Simulation summary

According to PBE0, BaSn2Te3 [P-3m1] (-1.2% uniaxial strain along [0001]) has a calculated minimum direct energy gap of 1.351 eV.

According to r2SCAN, CsVN2 [Fd-3m] (under uniaxial strain of +1% in the [110] direction) has a calculated minimum direct energy gap of 0.752 eV.

According to HSE06, In3Ga2BP6 [P3m1] has a calculated minimum direct energy gap of 0.635 eV.

At the TASK level, Al5Sb3Te3 [Pmm2] (under biaxial strain of +0.5% in the (001) plane) shows a calculated minimum direct energy gap of 1.977 eV.

At the M05 level, BeMg3S2Se2 [R3m] (under biaxial strain of -1.5% in the (10-10) plane) shows a calculated minimum direct energy gap of 4.855 eV.

According to HSE06+D3(BJ), C12H12N2Te2 [P-1] (under uniaxial strain of -1.5% in the [001] direction) has a calculated minimum direct energy gap of 2.150 eV and a hole conductivity effective mass (directional harmonic mean) of 1.268 mₑ.

Experiment gives unstrained Al2SiO5 (kyanite, P-1) a band gap of 9.4 eV (300 K, normal-incidence specular reflectance). At the DD-r2SCANH level, kyanite (Al2SiO5) [P-1] (+2% biaxial strain in the (001) plane) (remark: doubtful: a label or description may not fit the structure that was computed) shows a calculated minimum direct energy gap of 9.488 eV.

At the HSE06+D3 level, C2N4O4S3 [C2/c] (-3% equibiaxial strain in (001), other strain components zero) shows a calculated minimum direct energy gap of 2.697 eV, a strain energy per atom of 3.548 meV per atom and a half-trace of the in-plane stress tensor (compression negative) of -0.931 GPa.

Experiment gives SnS0.75Se0.25 (alloy, orthorhombic, Pnma) a smallest direct gap of 1.2 eV (film, UV-Vis transmission). According to HSE06, ordered SnS0.75Se0.25 [Pmm2] (fixed Pb4S3Se cell) has a calculated minimum direct energy gap of 1.241 eV.

Measurements on Si (phase not stated) find a smallest direct gap of 3.4 eV (4 K). According to HSE06, hexagonal diamond Si [P63/mmc] has a calculated minimum direct energy gap of 1.812 eV.

According to WC, ordered In0.5Al0.5Sb [P3m1] has a calculated minimum direct energy gap of 0.307 eV.

According to WC, MgBeHg2Te4 [P3m1] has a calculated minimum direct energy gap of 0.218 eV.

At the LDA level, C6H10N22O4 [P-1] (at 1.5 GPa) shows a calculated minimum direct energy gap of 2.522 eV.

In the lab, MoO3 (orthorhombic alpha-MoO3, Pnma) shows a smallest direct gap of 3.2 eV (nanostructure, diffuse reflectance spectroscopy). According to vdW-DF3-opt1, molybdite (MoO3) has a calculated minimum direct energy gap of 2.627 eV.

At the PBEsol level, BiInO3 [Pnma] shows a calculated minimum direct energy gap of 2.545 eV.

At the HSE06 level, Cs3SO4H [P-43m] (fixed Cs3SO4F cell) shows a calculated minimum direct energy gap of 4.085 eV, a shear modulus (VRH average) of 11.46 GPa, a modulus of elasticity (Hill average) of 28.99 GPa, a C11 of 36.80 GPa, a C12 of 12.45 GPa and a C44 of 11.00 GPa.

At the evGW@r2SCAN level, ordered Al2Se2Te0.5S0.5 [Pmm2] (+3% equibiaxial strain in (100), other strain components zero) shows a calculated minimum direct energy gap of 4.143 eV.

When Kr (solid, Fm-3m) at ambient pressure is measured, the band gap is 11.6 eV (single crystal). According to rSCAN, Kr [Fm-3m] (external pressure of 6 GPa) has a calculated minimum direct energy gap of 8.441 eV.

At the HSEsol level, a sheet of InSiTe3 (ε_biax = +3% in plane) shows a calculated minimum direct energy gap of 1.429 eV and a hole conductivity effective mass (directional harmonic mean) of 0.381 mₑ.

At the CAM-B3LYP level, K2PbSnGeSe4 [Cm] shows a calculated minimum direct energy gap of 4.104 eV and a median ħω of optical transitions of 7.228 eV.

At the M06-HF level, Pb3HgSSe3 [Pm] shows a calculated minimum direct energy gap of 6.304 eV and a median ħω of optical transitions of 9.086 eV.

At the HSE06+D3(BJ) level, SnSHCl [R3m] shows a calculated minimum direct energy gap of 1.277 eV.

According to HSE06+D3, SiBr4 [I-43m] (external pressure of 1 GPa) has a calculated minimum direct energy gap of 5.310 eV and a hole conductivity effective mass (directional harmonic mean) of 1.315 mₑ.

According to DD-RSH-CAM, ordered Mg2Sn0.5Si0.5O4 [P3m1] has a calculated minimum direct energy gap of 6.849 eV.